DFT results

crystal  space group  case  functional  V/N [A^3/atom]  experimental value
ordered Mg0.4Zn0.6O  R3m, no. 160  -  vdW-DF2  13  -
Mg2Y  P63/mmc, no. 194  -  MACE-MPA-0 (machine-learned potential)  27  -
Sc2InN3  Immm, no. 71  -  RPBE  12  -
AgInFe2Te4  I-42m, no. 121  biaxial ε∥ = +0.75%, (001) plane  GGA-PBEsol  29  -
orthorhombic lanthanum orthotantalate  -  -  PET-MAD-S 1.6 (machine-learned potential)  14  volume = 13.61 Å³/atom (diffraction)
Ga8Se5S3  Cm  -  PBE+D3(BJ)  23  -
ZnIn2Se4  Aem2  +2.4% biaxial strain in the (001) plane  GGA-PBEsol  27  unstrained ZnIn2Se4 (I-4): volume = 26.60 Å³/atom (diffraction)
Nb3V2N5  Amm2  -1% biaxial strain in the (100) plane  PET-OMat-S (machine-learned potential)  10  -
Ni2OSBr2  Pmm2  at 3 GPa  rev-vdW-DF2  17  -
WSiC2  P63mc, no. 186  ε_[11-20] = +3%, uniaxial  GGA-PBE  12  -
Na2MnV3O8  R3c, no. 161  -  PBE+U  12  -
chalcopyrite-type LiPN2  -  biaxial ε∥ = -1.5%, (001) plane  PET-MAD-S 1.6 (machine-learned potential)  9  unstrained LiPN2 (I-42d): volume = 9.31 Å³/atom (diffraction)